DFT results

Calculations on cubic V3Mo5 (Im-3m) with optB88-vdW yield a volume per atom of 15 Å^3/atom. With SevenNet-0 (machine-learned potential), we obtain for monoclinic CoZnSi (P21/m) a volume per atom of 14 Å^3/atom. Calculations on tungstenite (WS2) (P63/mmc) (+2% [1-100] uniaxial strain) with rev-vdW-DF2 yield a volume per atom of 18 Å^3/atom. In experiments on unstrained WS2 (P63/mmc), the volume is 17.68 Å³/atom (diffraction). With r²SCAN, we obtain for cubic NaRa2O6I (Fm-3m) a volume per atom of 15 Å^3/atom.